Simulation summary

crystal; symmetry; case; functional; remark; result; lab value
Sr₃HfPb₂O₉; Cmmm, orthorhombic; -; PBEsol; -; volume 14.7 Å³ per atom; -
NbSSe; -; sheet, +2% biaxial strain in its plane; PET-OMat-S (machine-learned potential); -; lowest optical phonon at the zone centre (negative if imaginary) 152.5 cm⁻¹; -
Ba₂ScNbO₆; Pmm2, orthorhombic; +2.4% biaxial strain in (010), no Poisson relaxation; PBEsol; doubtful; electron effective mass 1.17 electron masses; -
beta-Ti₃Au; Pm3̄n, cubic; -; SCAN; -; density of states within about 0.2 eV of the Fermi level 0.866 states/eV per atom; -
B₂NAs; P3̄m1, trigonal; -; rev-vdW-DF2; -; volume 9.7 Å³ per atom; -
CdCrSe2; R3m; -; LDA; -; magnetic moment 1.00 μB per atom; -
HgZn5STe5; P3m1; -; PET-MAD-S 1.6 (machine-learned potential); without LO-TO splitting; highest zone-center phonon 303 cm⁻¹; -
RuIrCo; P3m1, trigonal; -2.25% (0001) biaxial strain; PBEsol; -; magnetic moment 0.00 μB per atom; -
TiSiO₄; Cmmm, orthorhombic; -; SevenNet-0 (machine-learned potential); -; "shear modulus (Hill average) 136.3 GPa; Young's modulus (Hill average) 343.6 GPa; Poisson's ratio (Hill average) 0.261; longitudinal speed of sound in a polycrystal 10.07 km/s; transverse speed of sound in a polycrystal 5.728 km/s; elastic Debye temperature 900.6 K"; -
GeSi7; Amm2; -1% biaxial strain in the (100) plane; GFN1-xTB (tight binding); doubtful: the gap is so narrow that the bands may be inverted; hole mass (harmonic mean over directions) 0.310 m_e; -
AlB2-type HfB₂; P6/mmm, hexagonal; -0.8% uniaxial strain parallel to [0001]; PBEsol; -; volume 9.7 Å³ per atom; unstrained HfB2 (P6/mmm): volume 9.90 Å³/atom (diffraction)
zincblende SnC; -; -; PBEsol; -; "shear modulus (Hill average) 87.45 GPa; Young's modulus (Hill average) 215.7 GPa; elastic constant C11 209.6 GPa; elastic constant C12 97.33 GPa; elastic constant C44 117.7 GPa"; -
t-HfO₂; -; +4.5% biaxial strain in (001), no Poisson relaxation; r2SCAN; -; electron effective mass 0.74 electron masses; -
SnSi₇; I4̄2m, tetragonal; -; r2SCAN; -; "shear modulus (Hill average) 60.77 GPa; Young's modulus (Hill average) 148.1 GPa; elastic constant C11 149.7 GPa; elastic constant C12 56.71 GPa; elastic constant C13 57.08 GPa"; -
tetragonal PbTiO₃; P4mm, tetragonal; -; GW (G₀W₀@LDA); -; computed band gap 3.18 eV; -
AuSbTe₂; R3m, rhombohedral; -3% (112̄0) biaxial strain; PET-OMAD-S (machine-learned potential); -; volume 25.7 Å³ per atom; -
Pb4SSe3; P-6m2; -; PET-OMat-S (machine-learned potential); -; formation energy -0.49 eV per atom; -
Pb₂CGe; P3m1, trigonal; -; PBE; -; volume 25.7 Å³ per atom; -
GaS; -; sheet, +1.2% biaxial strain in its plane; HSEsol; -; electron affinity 3.81 eV; -
MnFeCo3Ni3; P-4m2; -; PBEsol; -; "density of states within about 0.2 eV of the Fermi level 1.154 states/eV per atom; spin polarisation near the Fermi level -0.83 %; largest spin moment on one atom 2.730 μB"; -
NbWTe₄; Pmn2₁, orthorhombic; -1.2% (100) biaxial strain; PBE; -; computed band gap 0.00 eV; -
CoPtCu₆; P6̄m2, hexagonal; -; PBE; -; "density of states within about 0.2 eV of the Fermi level 0.827 states/eV per atom; spin polarisation near the Fermi level -60.66 %; largest spin moment on one atom 1.580 μB"; -
Mo₄InSe₈; F4̄3m, cubic; under uniaxial strain of +3% in the [110] direction, other dimensions fixed; PBE; doubtful: the cells may differ in a second way, such as a distortion that only some of them made, so their differences needn't come from the stated change; magnetic moment 0.07 μB per atom; -
Fe7Co4Ni3; P4mm; -; PBEsol; -; formation energy 0.03 eV per atom; -
WMoSSe₃; P3m1, trigonal; -; rev-vdW-DF2; -; volume 20.1 Å³ per atom; -
Zn2WGeO6; R3; -; PBE; -; "density 6.414 g/cm³; mean distance to the nearest neighbour 1.918 Å; lattice constant a 5.373 Å; lattice constant c 15.01 Å; mean distance from the W site to its 6 nearest neighbours 1.987 Å"; -
CdZnSSe; P3m1; -1% biaxial strain in the (0001) plane; PBE; -; "energy relative to the unstrained cell 1.822 meV/atom; mean in-plane stress, positive in tension -1.034 GPa"; -
Y₂CoNi₁₁P₇; Pm, monoclinic; -; PBE; -; largest spin moment on one atom 0.000 μB; -
W; -; -; PBEsol; -; bulk modulus 324 GPa; bulk modulus 311 GPa (bcc)
SnSrHf₂O₆; Pmm2, orthorhombic; -; PBE; -; formation energy -2.88 eV per atom; -
ZrMoC₂; P4/mmm, tetragonal; -; r2SCAN; -; "density of states within about 0.2 eV of the Fermi level 0.411 states/eV per atom; mean Fermi velocity 6.507 10⁵ m/s; shear modulus (Hill average) 186.3 GPa; Young's modulus (Hill average) 457.3 GPa; elastic constant C11 501.6 GPa; elastic constant C12 206.7 GPa"; -
GeSiO₄; P4̄2₁m, tetragonal; -; LDA; -; volume 8.5 Å³ per atom; -